DFT results

## TaZrSi2 (R-3m), +2% biaxial strain in the (0001) plane
MACE-MPA-0 (machine-learned potential) results
volume: 18.3 Å³ per atom

## hexagonal cadmium(II) telluride (No. 186), (0001) in-plane biaxial strain of -0.8%
DFT-PBEsol results
volume: 33.5 Å³ per atom
experiment: unstrained CdTe (F-43m): volume 34.01 Å³/atom (diffraction)

## WMoSi4 (P2), -0.8% biaxial strain in the (001) plane
DFT-PBEsol results
volume: 13.2 Å³ per atom

## SbB2N3 (No. 8)
MACE-MPA-0 (machine-learned potential) results
volume: 15.0 Å³ per atom